Calculations on cotunnite-type stannous chloride with HSE06@PBE yield a calculated largest E_g near the Fermi energy of 3.921 eV and a calculated occupied-unoccupied gap of 3.921 eV. In experiments on it, the band gap is 3.9 eV (300 K, diffuse reflectance). With DFT-LDA, we obtain for a (100) slab of VCoAg (Imm2) (7.4 Å thick layer) (remark: doubtful) an electronic DOS in a window of about ±0.2 eV centered on the Fermi energy of 1.129 states/eV per atom. Calculations on Ga substituting for Pb in orthorhombic lead fluoride (sublattice concentration 1/8) with DFT (PBE) yield a cell spin magnetic moment of 1 μ_B and a highest spin moment of any atom of 0.162 μ_B. With DFT (PBE), we obtain for a (100) slab of Pd2SnGe (Pmn2_1) (3.6 Å thick layer) a vacuum work function of 4.41 eV. Calculations on a (100) slab of Si2C (disilicon carbide) (Imm2) (4.8 Å thick layer) with DFT (PBE) yield a vacuum work function of 5.19 eV. With DFT (PBEsol), we obtain for TiSiN2O (Cc) a wavenumber of the lowest-lying optical phonon at the Brillouin zone centre (negative if imaginary) of 143.0 1/cm. With MACE-MPA-0 (machine-learned potential), we obtain for Au substituting for Pt in fluorite-type PtGa2 (sublattice concentration 1/8) a substitutional energy of 0.97 eV. Calculations on Y2ScAlN4 (I4/mmm) with r2SCAN meta-GGA (remark: doubtful: the cell and its end members may not have kept one structure) yield an E_mix (ref. YScN2 and YAlN2, both P4/mmm) of 3.363 meV per atom. With DFT (PBE), we obtain for a neutral Cr monovacancy in AuCrO2 (R-3m) (supercell size: 28 atoms) a calculated largest E_g near the Fermi energy of 0.287 eV and a calculated occupied-unoccupied gap of 0.000 eV. With PET-OMat-S (machine-learned potential), we obtain for Ni6PGa2 (P-62m) a Hill shear modulus of 57.06 GPa, a Young's modulus E in the Hill approximation of 153.7 GPa, a C11 of 252.9 GPa, a C12 of 125.8 GPa, a C13 of 151.1 GPa and a C33 of 171.0 GPa. Calculations on the (11-20) surface of MgZn3O4 (P3m1) (6.6 Å film) with DFT (PBE) yield an ionisation energy of 5.91 eV. With PBE0, we obtain for In2Al2P3As (Cm) (under +0.5% of biaxial strain in the (001) plane (on the ordered crystal's own axes)) a calculated largest E_g near the Fermi energy of 3.157 eV and a calculated occupied-unoccupied gap of 3.157 eV.